tetragonal Ni$_2$HfCaC$_2$ (space group P$\bar{4}$m2), (001) biaxial strain, ε = -1%; AM05; DOS near E$_F$ (about ±0.2 eV) 0.457 states/eV per atom; E$_{strained}$ − E$_{unstrained}$ 3.672 meV atom⁻¹; average of the two in-plane principal stresses (tension taken as positive) -4.146 GPa
Ba2YNbO6 (space group Fm-3m), +1.5% biaxial strain in the (110) plane; GW (G₀W₀@PBE); calculated direct gap E$_g$,dir 4.233 eV [experiment: unstrained Ba2YNbO6 (Fm-3m): band gap 3.8 eV (powder, diffuse reflectance)]
BaCaVO4 (space group I4mm); LDA; ρ$_{calc}$ 5.427 g/cm3; average distance from each atom to its closest neighbor 2.075 Å; unit cell dimension a 3.772 Å; c lattice constant 12.57 Å; average of the 9 shortest interatomic distances from the Ba site 2.675 Å
rhombohedral MnCo (space group R$\bar{3}$m), shear strain of +1.2% between the [11$\bar{2}$0] and [0001] directions; PET-OMat-S (machine-learned potential); E$_{strained}$ − E$_{unstrained}$ 0.607 meV atom⁻¹; shearing stress (τ) 1.522 GPa
monoclinic GeSiS$_2$Se$_2$ (space group C2), C2 site ordering, fraction of unlike pairs = 50%; r2SCAN; atomic volume 25.4 Å³ per atom
hexagonal CoCrY$_2$O$_6$ (space group P$\bar{6}$m2); PBEsol; atomic volume 12.0 Å³ per atom
CaMg2Sb2 (space group P-3m1); PBE; reciprocal of the direction-averaged inverse hole effective mass 0.209 m_e
NiMgTi2O6 (space group R3); PBEsol; ρ$_{calc}$ 4.563 g/cm3; average distance from each atom to its closest neighbor 1.900 Å; unit cell dimension a 5.019 Å; c lattice constant 13.75 Å; average of the 6 shortest interatomic distances from the Mg site 2.085 Å
H2CdO2 (space group P-3m1), -0.8% biaxial strain in the (0001) plane; PET-OMAD-S+D3(BJ) (machine-learned potential); frequency of the lowest Γ-point optical mode (negative values denote imaginary frequencies) 244.8 cm^-1
orthorhombic TaZrYLu (space group Pmm2), 8 GPa; r2SCAN; calculated band gap E$_g$ 0.00 eV
rutile chromium dioxide (space group P4$_2$/mnm), relaxed from the Pnnm structure; PW91; net spin moment 0.67 Bohr magnetons per atom [experiment: saturation moment per atom 0.67 μB (rutile, magnetization)]
Ba2PbSnO6 (space group Fm-3m); MACE-MPA-0 (machine-learned potential); formation enthalpy -2.07 eV atom⁻¹